Compound	Symmetry	Case	measured	Theory	Remark	Result
Co2Al5	P63/mmc	-	volume 13.67 Å³/atom (diffraction)	r2SCAN+rVV10	-	volume 13.4 A^3/atom
monoclinic dimolybdenum trisulfide (Mo₂S₃)	P2₁/m	-	volume 16.48 Å³/atom (diffraction)	rVV10	-	volume 17.2 A^3/atom
CsGdCdSe3	Cmcm	-	a = 4.278, b = 15.832, c = 11.155 Å (153 K, diffraction, on the paper's own axes)	r2SCAN+rVV10	-	lattice parameter along the a axis 4.281 angstrom; length of lattice vector b 15.797 angstrom; c-axis lattice parameter 11.156 angstrom
monoclinic gallium(II) telluride	C2/m	-	a = 17.404, b = 4.077, c = 10.456 Å (on the paper's own axes)	optB86b-vdW	-	lattice parameter along the a axis 17.415 angstrom; length of lattice vector b 4.124 angstrom; c-axis lattice parameter 10.494 angstrom; interaxial angle β 103.74 °
wurtzite GaN	P63mc	-	electronic permittivity 5.35 (wurtzite, high-frequency)	hybrid DFT (HSE06)	-	ε_inf 5.13
C14 TiCr₂	-	-	-	BEEF-vdW	-	spin magnetic moment of Ti 0.00 μ_B; spin magnetic moment of Cr 0.00 μ_B
hexagonal DyCuGe	P6₃mc	-	a = 4.231, c = 7.179 Å (polycrystal, 300 K, powder XRD)	HSE06+D3	-	lattice parameter along the a axis 4.202 angstrom; c-axis lattice parameter 6.957 angstrom
ferroelectric strontium bismuth niobate	-	on the r2SCAN structure	band gap 3.43 eV (powder, UV-visible absorption edge)	hybrid DFT (HSE06)	-	computed energy gap 3.63 eV
thortveitite-type manganese(II) pyrophosphate	-	on the r2SCAN+D4 structure	refractive index 1.695 (at 589 nm)	hybrid DFT (HSE06)	on the structure from r²SCAN+D4, of the electrons alone, at long wavelengths	refractive index (RI) 1.71; optical anisotropy Δn 0.0267
cubic rubidium calcium fluoride (RbCaF₃)	Pm-3m	-	volume 17.56 Å³/atom (diffraction)	hybrid DFT (HSE06)	-	volume 18.0 A^3/atom
C15 ScCo₂	-	-	-	rev-vdW-DF2	-	spin magnetic moment of Sc 0.20 μ_B; spin magnetic moment of Co 1.00 μ_B
tetragonal mercury(I) fluoride (HgF)	I4/mmm	-	volume 18.25 Å³/atom (diffraction)	BLYP	-	volume 22.2 A^3/atom